First-principles data

Ga2LaAg3O6 [C2/m]; DFT-HSE06; theoretical direct band gap 2.251 eV
CuLaOTe [P4/nmm]; DFT-r2SCAN; theoretical direct band gap 1.486 eV; vs measured: band gap 2.3 eV (ZrCuSiAs type, direct)
β-Ga2Se3 [Cc], +2% uniaxial strain along [001]; HSEsol; theoretical direct band gap 1.980 eV; vs measured: unstrained Ga2Se3 (β, Cc): band gap 1.98 eV (300 K, electrical)
Li3SbO4 [P-43n]; DFT-HSE06; theoretical direct band gap 4.176 eV
Mg2Ba2Sb3 [C2/m], +1% strain along the [001] axis, no transverse cell relaxation; DFT-HSE06; theoretical direct band gap 0.806 eV; total energy per atom referenced to zero strain 0.723 meV/atom; uniaxial stress σ (positive in tension) 0.707 GPa
CH7N7O4 [Pc], at 1 GPa; rVV10; theoretical direct band gap 1.961 eV
GeCl3 [R-3], at 1 GPa; r2SCAN+D3(BJ); theoretical direct band gap 4.046 eV
PbBaF6 [R-3]; LDA (VWN); theoretical direct band gap 3.206 eV
Ga2In4Te3Se3 [P3m1]; vdW-DF; theoretical direct band gap 0.435 eV
Na6Tl3SbAs2O12 [I222]; DFT-PBEsol; theoretical direct band gap 2.495 eV
As4GeS8 [F-43m], at 4.5 GPa; DFT-HSE06; theoretical direct band gap 2.083 eV; optical transition energy (median) 4.415 eV
Zr2HfS2Se4 [P3m1]; DFT-HSE06; theoretical direct band gap 1.729 eV
TlSe-type TlInS2 [I4/mcm]; DFT-r2SCAN; theoretical direct band gap 1.243 eV; vs measured: TlInS2 (layered, C2/c): smallest direct gap 2.58 eV (10 K, absorption and reflection spectroscopy)
CaTiIrGa [F-43m]; SCAN; theoretical direct band gap 1.470 eV
S2As2O9 [P21/c], at 2 GPa; HSE12; theoretical direct band gap 6.577 eV
ordered GeS1.5Se0.5 [Cm]; HSE06+D3(BJ); theoretical direct band gap 2.863 eV
C18H12Br4 [P-1], at 2 GPa; DSH (remark: doubtful: the k-mesh, or the interpolation on it, may be too coarse); theoretical direct band gap 2.229 eV
Pb3Be2S5 [C2/m]; DFT-PBEsol; theoretical direct band gap 0.740 eV
MgCaF4 [Cmcm]; vdW-DF2; theoretical direct band gap 5.490 eV
SnIn2F4 [I4/mmm]; evGW0@r2SCAN; theoretical direct band gap 3.354 eV; optical transition energy (median) 5.340 eV
Mg2PN3 [Cmc21], +1.5% uniaxial strain along [001], other dimensions held; RS-DDH; theoretical direct band gap 6.451 eV; optical transition energy (median) 11.36 eV
CI5NS2 [P-1]; HSE06+D3; theoretical direct band gap 2.483 eV
BiInK2I6 [R3]; revM06; theoretical direct band gap 3.314 eV
CdI2-type NiO2, shear strain of +1.12% between the [11-20] and [1-100] directions; HSE06+D3; theoretical direct band gap 2.821 eV; total energy per atom referenced to zero strain 0.625 meV/atom; shear stress τ 1.768 GPa
C4H4Cl2HgN2O [P21/c]; HSE06+D3; theoretical direct band gap 4.360 eV
InSeO3F [P-1]; B1WC; theoretical direct band gap 5.083 eV
CaNa2Ge [Fm-3m]; DFT-HSE06; theoretical direct band gap 0.226 eV; single-crystal elastic constant C11 24.90 GPa; single-crystal elastic constant C12 27.54 GPa; single-crystal elastic constant C44 32.97 GPa
FeAsSe [P21/c]; AM05; theoretical direct band gap 0.667 eV; vs measured: band gap 0.6 eV (arsenopyrite type, ceramic, thermal gap, from resistivity at 600-900 K, resistivity vs temperature)
ramsdellite-type TiO2, ε_[001] = +1.2%, uniaxial; GFN1-xTB (tight binding); theoretical direct band gap 2.034 eV; vs measured: unstrained TiO2 (anatase, I41/amd): smallest direct gap 3.5 eV
palmierite-type Nb2Ba3O8; DFT-HSE06; theoretical direct band gap 6.252 eV
CH3SiNO [Pnma], at 6 GPa; DFT (LDA); theoretical direct band gap 4.885 eV
WAlN3 [Pmc21]; DFT-HSE06; theoretical direct band gap 2.580 eV; optical transition energy (median) 6.075 eV